Computed values

Calculations on HgCd5S4Te2 in P3m1 with r²SCAN yield an average volume per atom of 28.6 Å³/atom. Calculations on ordered Cs0.5Rb0.5K2TeH in I4/mmm with DFT-LDA yield an average volume per atom of 30.3 Å³/atom. Calculations on Ca2SF2 in P-3m1 with HSEsol yield an average volume per atom of 16.8 Å³/atom. Calculations on 2H-tantalum(IV) sulfide with rVV10 yield an average volume per atom of 19.8 Å³/atom. As measured, TaS2 (P63/mmc) has a volume of 19.18 Å³/atom (diffraction).